Simulation summary

crystal	space group	case	theory	remark	result	lab value
MgSc2Fe	P4/mmm, no. 123	+1% isotropic strain within the (001) plane	r²SCAN	-	strain normal to the (001) plane -1.033 %	-
ordered In0.8Al0.2N	Cm, no. 8	-	HSE	-	calculated smallest direct gap 1.160 eV	-
RuPtAl2	P4/mmm, no. 123	-	LAK	-	density of states within about 0.2 eV of the Fermi level 0.140 states/eV per atom	-
ZrSi4C5	P3m1, no. 156	-	HSE	-	calculated smallest direct gap 1.718 eV	-
Au5Zn4Ge	P4/mmm, no. 123	-	r²SCAN	-	density of states within about 0.2 eV of the Fermi level 0.212 states/eV per atom	-
Li2NiBr5	Cm, no. 8	-	r2SCANh	doubtful	calculated band gap 0.7 eV	-
wurtzite mercury telluride	-	-	PET-OMAD-S (machine-learned potential)	-	volume 35 Å³ per atom	HgTe (F-43m): volume = 33.50 Å³/atom (diffraction)
C2H8Cl2N4Se2Zn	P-1	-	rVV10	-	electron effective mass 1.06 electron masses	-
C6H6Br2N2O	P-1, no. 2	-	HSE06+D3(BJ)	-	volume 12 Å³ per atom	-
CuAuIn3	P2/m, no. 10	in the unit cell of PdAuIn3	r²SCAN	-	density of states within about 0.2 eV of the Fermi level 0.404 states/eV per atom	-
MgSc2SiSe6	R-3, no. 148	-	vdW-DF-cx	-	calculated band gap 0.7 eV	-
ordered PbS0.5Te0.5	R3m, no. 160	-0.5% isotropic strain within the (0001) plane	GGA-PBEsol	-	hole mass (harmonic mean over directions) 0.112 m_e; energy relative to the unstrained cell 0.351 meV/atom; mean in-plane stress, positive in tension -0.364 GPa	-
Co3AuSn6	R-3m	-	GGA-PBEsol	-	elastic constant C33 174.5 GPa; elastic constant C44 60.28 GPa; Poisson's ratio (Hill average) 0.313; longitudinal speed of sound in a polycrystal 4.293 km/s; transverse speed of sound in a polycrystal 2.238 km/s; elastic Debye temperature 279.1 K	-
PbO2 (lead dioxide)	I4_1/amd, no. 141	(100) in-plane biaxial strain of +3%, no out-of-plane cell relaxation	r²SCAN	-	calculated band gap 0.0 eV	unstrained PbO2 (β, P42/mnm): optical gap = 1.7 eV
Ca2Ir3Sn	R-3m, no. 166	-	WC	-	density of states within about 0.2 eV of the Fermi level 0.847 states/eV per atom	-
Hf3C2N	P-3m1, no. 164	-	r²SCAN	-	volume 12 Å³ per atom	-